Crystal & Symmetry & System & experiment & Method & Volume [Å³ per atom] \\
\hline
BaAs$_3$ & C2/m & - & - & AM05 & 28 \\
Ti2P2O9 & P21/c & -0.8% uniaxial strain along [010] & unstrained Ti2P2O9 (P-1): volume 14.88 Å³/atom (diffraction) & GGA-PBEsol & 15 \\